compound & space group & case & method & result & experiment \\
\hline
Pd8SnSe15O40 & No. 1 & - & HSE06+D3 & computed band gap 2.6 eV & - \\
Cu3AsSe4 & No. 31 & - & r2SCAN & formation energy -0.2 eV/atom & Cu3AsSe4 (I-42m): formation enthalpy -150 kJ/mol (at 298 K, by electromotive force measurements) \\
Fe8Al3 & R-3m & - & r2SCAN & density 6.54 g/cm³; energy above competing phases 58 meV/atom; cohesive energy 4.51 eV/atom; states at Fermi level 1.06 per eV per atom & - \\
KZnScS3 & No. 63 & - & HSE06 & computed least direct gap 3.27 eV & - \\
YZr2N3 & C2/m & slab: large & RPBE & adsorption energy of O by RPBE -0.935 eV & - \\
Sc5Te2 & No. 63 & (151)-oriented surface & PBEsol & work function 3.4 eV & - \\
Tb3NiSi2 & No. 62 & - & r2SCAN & density 7.46 g/cm³; energy above competing phases -32 meV/atom; states at Fermi level 0.39 per eV per atom & - \\
Na2MgHfO4 & No. 10 & neutral oxygen-site vacancy & r2SCAN & change of the net moment by a vacancy 0.00 μB & - \\
Nb4SiC3 & P63/mmc & - & r2SCAN & formation energy -0.6 eV/atom & - \\
Hf2Ir & No. 62 & (001)-oriented surface & r2SCAN & work function 3.5 eV & - \\
Ba16MnSc7Mo8O48 & No. 225 & - & r²SCAN+U & largest atomic moment 4.23 μB; magnetisation 0.13 T & - \\
Ca6MnN5 & No. 193 & hydrogen interstitial defect & r2SCAN & binding energy of one added H atom -0.01 eV; volume that one added H atom takes up 0.3 Å³; change of the cell's net moment with one H atom added 1 μB & - \\
LaCuZn & No. 189 & - & r2SCAN & density 7.09 g/cm³; energy above competing phases 38 meV/atom; cohesive energy 3.36 eV/atom; states at Fermi level 0.82 per eV per atom & - \\
berlinite (AlPO4) & P3121 & (01-12) surface & r²SCAN+rVV10 & ionization potential 8.3 eV & - \\
Li6Ni9(PO4)8 & P-1 & - & r²SCAN+U & bulk modulus 112 GPa & - \\
ordered Cd0.5Zn0.5Te0.75Se0.1875S0.0625 & No. 5 & - & HSEsol & computed band gap 1.7 eV & - \\
CsLuZnS3 & Cmcm & - & r2SCAN & bulk modulus 33 GPa & - \\
Nb3W2B6 & No. 65 & - & r2SCAN & density 10.34 g/cm³; energy above competing phases 4 meV/atom; cohesive energy 7.23 eV/atom; states at Fermi level 0.35 per eV per atom & - \\
YPt17O36 & P-3m1 & - & optB86b-vdW & formation energy -0.7 eV/atom & - \\
Zr6CoSn2 & No. 189 & - & r2SCAN & density 7.27 g/cm³; energy above competing phases 0 meV/atom; cohesive energy 5.49 eV/atom; states at Fermi level 0.91 per eV per atom & - \\
iron diboride & No. 62 & (010)-oriented surface & the study of adsorption in HSE06 (starting from r²SCAN's structures) & adsorption energy of O by HSE06 -0.74 eV; adsorption energy of S by HSE06 -2.05 eV; adsorption energy of O less that of S by HSE06 1.317 eV & - \\
RaAg2GeS4 & No. 121 & (001)-oriented surface & the study of adsorption in HSE06+D4 (starting from r²SCAN+rVV10's structures) & adsorption energy of CO by HSE06+D4 -0.35 eV & - \\
Bi3TeSe6 & No. 11 & - & r²SCAN+rVV10 & density 6.72 g/cm³; energy above competing phases 69 meV/atom; cohesive energy 2.90 eV/atom; states at Fermi level 0.05 per eV per atom & - \\
Nb4SiTe4 & No. 55 & (110)-oriented surface & r²SCAN+rVV10 & work function 5.0 eV & - \\
Pb7Sn8NbTe16 & No. 8 & (20-1)-oriented surface & r2SCAN & surface energy 0.2 J/m2 & - \\
full-Heusler Fe2TiSi & - & temperature: 300, doping: 20 & r2SCAN & conductivity mass with 10²⁰ electrons per cm³ at 300 K 1.89 mₑ; complexity factor with 10²⁰ electrons per cm³ at 300 K 9.1; peak power factor with electrons at 300 K for 10 fs 46.4 μW/(cm K²); peak power factor with electrons at 300 K for 10 fs along the best axis 46.4 μW/(cm K²); ratio of the best axis's peak power factor with electrons at 300 K to the worst axis's at that doping 1.0; conductivity mass with 10²⁰ holes per cm³ at 300 K 0.68 mₑ & - \\
Fe3Pt4Cu & No. 123 & - & r2SCAN & largest atomic moment 3.31 μB; magnetisation 1.15 T; size of the spin polarisation at Fermi level 50 %; lead of parallel spins over the best other order 6 meV per magnetic atom & - \\
Y24Al7WO48 & No. 1 & - & r2SCAN & shear modulus 69 GPa; Young's modulus 179 GPa & - \\
Hf2ZrN & No. 194 & - & r2SCAN & volume 18 Å³/atom & - \\
AlVO3 & No. 161 & - & HSE06 & largest atomic moment 1.55 μB; magnetisation 0.50 T; lead of parallel spins over the best other order 5 meV per magnetic atom & - \\
Sm8IrPd7Sb16 & I-4m2 & - & r2SCAN & volume 24 Å³/atom & - \\
Hf3Zn2Ga10Al & C2 & no spin & r²SCAN+rVV10 & formation energy -0.3 eV/atom & - \\